| formula | space group | system | experiment | method | remark | result |
|---|---|---|---|---|---|---|
| Pt2TaS6 | C2/m | - | - | r2SCAN+rVV10 | - | E_form -0.68 eV/atom |
| LaMo2Si2C | P4/mmm | - | - | HSE06 | doubtful: it includes the strain energy of another functional's geometry | E_form -0.53 eV/atom |
| Cu4P3S4 | P-1 | on the lattice of Cu4P3Se4 | - | r2SCAN | - | hole eff. mass (directional harmonic avg.) 1.350 mₑ |
| La2FeCoO6 | R-3 | -1.5% uniaxial strain along [0001] | - | r2SCAN | - | net spin moment 0.50 Bohr magnetons per atom |
| intermetallic TaIr3Al2 | P6_3/mmc | - | - | PET-OMAD-S (machine-learned potential) | - | B0 240 GPa |
| V2ReS3Se3 | Cm | in the unit cell of Mo2ReS3Se3 | - | PBEsol | - | net spin moment 0.08 Bohr magnetons per atom |
| In3PAs2 | P-3m1 | - | - | PBEsol | - | E_form -0.05 eV/atom |
| HfZrPtS6 (hafnium zirconium platinum sulfide) | P3m1 | - | - | r2SCAN | - | electron effective mass m* 0.64 mₑ |
| intermetallic Co6PtNi | C2/m | - | - | HSE06 | - | density of states N(E) averaged over approximately EF ± 0.2 eV 0.377 states/eV per atom; spin polarisation near the Fermi level -47.41 %; maximum local spin moment 2.082 Bohr magnetons |
| cubic perovskite strontium titanium trioxide | - | - | band gap = 3.2 eV (298 K) | evGW@r2SCAN | - | computed band gap Eg 4.30 eV |
| Y5Cu4Al | P4/mmm | - | - | PBEsol | - | elastic tensor component C33 114.1 GPa; elastic tensor component C44 42.74 GPa; polycrystalline Poisson's ratio ν (Hill average) 0.283; longitudinal acoustic velocity (polycrystalline average) 4.658 km s⁻¹; S-wave velocity of the polycrystalline material 2.563 km s⁻¹; Debye temperature derived from elastic moduli 310.2 K |
| intermetallic AlNi | C2/m | (001) biaxial strain, ε = -3% | unstrained AlNi (Pm-3m): volume = 11.96 Å³/atom (diffraction) | MEAM (force field) | doubtful: it relaxed to a cell whose proportions differ from the given one's by over 8% | average volume per atom 12.5 Å³ per atom |
| Pb3CdTe4 | R-3m | +2.4% biaxial strain in the (0001) plane, other dimensions held | - | r2SCAN | - | hole eff. mass (directional harmonic avg.) 0.289 mₑ; strain energy 11.18 meV per atom; mean biaxial stress (tension positive) 2.148 GPa |
| intermetallic W2Au10Zn3Pd | Amm2 | - | - | r2SCAN | - | computed band gap Eg 0.00 eV |
| intermetallic MnAu2Ga | Pmmm | - | - | HISS | - | net spin moment 0.00 Bohr magnetons per atom |
| intermetallic TiMn4Al | F-43m | (111) biaxial strain, ε = -3% | - | r2SCAN | - | average volume per atom 11.7 Å³ per atom |
| ordered Cs0.5K0.5TlSe2 | I4 | - | - | PET-MAD-S 1.6+D3(BJ) (machine-learned potential) | - | S-wave velocity of the polycrystalline material 1.424 km s⁻¹; Debye temperature derived from elastic moduli 149.5 K |
| Hf5C4O | R-3m | - | - | r2SCAN | - | crystal density 12.79 g/cm³; mean nearest-neighbour distance 2.271 Å; lattice constant a 3.281 Å; unit cell dimension c 39.95 Å; Hf-site bond length averaged over the 6 nearest neighbours 2.317 Å |
| MoNi2Si2 (molybdenum nickel silicide) | I4/mmm | - | - | PBEsol | - | isotropic shear modulus μ (Hill approximation) 50.70 GPa; modulus of elasticity (Hill average) 141.3 GPa; elastic tensor component C11 243.1 GPa; elastic tensor component C12 230.1 GPa; elastic tensor component C13 176.4 GPa; elastic tensor component C33 333.3 GPa |
| GaBr2 (digallium tetrabromide) | Cm | in the unit cell of GaI2 | - | r2SCAN+rVV10 | - | mean nearest-neighbour distance 2.442 Å; mean first-shell distance at the Br site 2.351 Å |
| NaMoTl2F6 (sodium molybdenum thallium fluoride) | Fm-3m | - | volume = 16.17 Å³/atom (diffraction) | r2SCAN | - | average volume per atom 15.8 Å³ per atom |
| Sr2BiSbO4BrCl | Pm | - | - | PET-OMat-S+D3(BJ) (machine-learned potential) | - | average volume per atom 22.0 Å³ per atom |
| RuF2Br2 | Cmmm | - | - | r2SCAN+rVV10 | not the ground state | E_form -1.32 eV/atom |
| intermetallic Mn2FeSn | P4/mmm | - | - | rMS-RPBEl | doubtful | average volume per atom 14.5 Å³ per atom |